Crystal & Space group & System & experiment & Functional & Remark & Result \\
\hline
zinc-blende InP & F-43m & +5.4% shear strain between [001] and [110] & unstrained InP (zinc blende (B3), F-43m): highest zone-centre phonon 306.9 cm⁻¹ (confocal micro-Raman) & GFN1-xTB (tight binding) & without LO-TO splitting & top optical phonon 338 cm-1 \\
orthorhombic lanthanum cuprate & #64 & - & a = 5.372, b = 13.188, c = 5.42 Å (powder X-ray diffraction, on the paper's own axes), density 7.03 g/cm³ (single crystal, annealed in N2) & PBEsol & - & lattice constant a 5.258 Å; lattice constant b 13.02 Å; lattice constant c 5.455 Å; density 7.209 g/cm³; mean distance to the nearest neighbour 2.137 Å \\